First-principles data

[HSE06@PBE] 2H-SnS2 (P-3m1): theoretical smallest direct gap = 2.566 eV; vs measured: smallest direct gap 2.88 eV (CdI2 type (C6), direct transition, optical absorption)
[DFT (PBEsol)] tetragonal CaPd2As2 (#139): bulk modulus = 101 GPa
[DFT (PBE)] trigonal CaMg2Bi2 (#164): hole mass (harmonic mean over directions) = 0.083 m_e; vs measured: hole mass 0.46 m_e (single crystal, density-of-states mass from room-temperature Seebeck and Hall data)
[r2SCAN meta-GGA] α-GeTe, uniaxial strain ∥ [1-100]: -2%: theoretical band gap = 0.4 eV; vs measured: unstrained GeTe (R3m): optical gap 0.8 eV (crystalline, approximate absorption edge, probably Burstein-shifted above the true gap)